Calculated properties

Within DFT-PBEsol, tetragonal Mg2LaCu2 (space group I4/mmm, No. 139) is found to have a volume of 20.5 Å³ per atom.
Within DFT-r2SCAN, orthorhombic BAl2N3 (space group Cmc21, No. 36) is found to have a density of 3.390 g/cm³, a mean distance to the nearest neighbour of 1.694 Å, a lattice constant a of 8.845 Å, a lattice constant b of 5.085 Å, a lattice constant c of 4.653 Å and a mean distance from the B site to its 4 nearest neighbours of 1.610 Å.
Within DFT-HSE06, Sc2PbZrO6 (space group R3) is found to have a volume of 13.0 Å³ per atom.
tetragonal BAl4As4Sb (space group I-4m2, No. 119) ([100]–[001] shear strain: +3%) was studied in PET-OMAD-S+D3(BJ) (machine-learned potential) (remark: without LO-TO splitting), where its top optical phonon equals 560 cm⁻¹.
Ga2B3As3Sb2 (space group Imm2) was studied in DFT-r2SCAN (remark: without LO-TO splitting), where its top optical phonon equals 608 cm⁻¹.
As measured, unstrained BaAl2O4 (P63) has a refractive index of 1.683 (at 589 nm). high-temperature hexagonal BaAl2O4 ([1-100]–[0001] shear strain: +5.4%) was studied in DFT-r2SCAN, where its lowest optical phonon at the zone centre (negative if imaginary) equals 49.75 cm⁻¹, its mean electronic relative permittivity equals 2.851 and its long-wavelength refractive index (mean over directions) equals 1.689.
rhombohedral ordered Sc0.5Ga0.5N (space group R-3m, No. 166) (-1% axial strain in the [0001] direction) was studied in TM, where its computed band gap equals 1.46 eV.
Within DFT-r2SCAN, trigonal MgLuPt2Al2 (space group P-3m1, No. 164) (same cell size and shape as MgLaPt2Al2) is found to have a mean distance to the nearest neighbour of 2.713 Å and a mean distance from the Lu site to its 14 nearest neighbours of 3.330 Å.
hexagonal Fe3GaSi2 (space group P6/mmm, No. 191) (under biaxial strain of -0.8% in the (0001) plane) was studied in DFT-r2SCAN, where its strain normal to the (0001) plane equals 0.336 %.
Within PET-MAD-S 1.6 (machine-learned potential), tetragonal Ra2SrHf2O7 (space group I4/mmm, No. 139) is found to have a volume of 16.1 Å³ per atom.
Experiment gives RuS2 (Pa-3) a volume of 14.72 Å³/atom (diffraction). tetragonal RuS2 (space group P42/mnm, No. 136) was studied in DFT-PBEsol, where its volume equals 16.9 Å³ per atom.
Within DFT-HSE06, cubic Ni4N (under biaxial strain of +2.4% in the (001) plane) (remark: doubtful) is found to have a mean in-plane stress, positive in tension of 6.730 GPa.
PtTe2 (space group Pnnm) was studied in r2SCAN+SOC, where its density of states within about 0.2 eV of the Fermi level equals 0.647 states/eV per atom.
Within MACE-MPA-0 (machine-learned potential), Ir2InGe (space group P4/mmm) is found to have a shear modulus (Hill average) of 51.58 GPa, a Young's modulus (Hill average) of 143.3 GPa, an elastic constant C11 of 337.2 GPa, an elastic constant C12 of 139.0 GPa, an elastic constant C13 of 161.4 GPa and an elastic constant C33 of 339.1 GPa.
Ni3In (space group P63/mmc) was studied in r2SCAN+rVV10, where its density of states within about 0.2 eV of the Fermi level equals 0.839 states/eV per atom, its spin polarisation near the Fermi level equals -60.91 % and its largest spin moment on one atom equals 0.322 μB.
Within DFT-r2SCAN, Al3Ge (space group Fm-3m) is found to have an energy of formation of 0.25 eV per atom.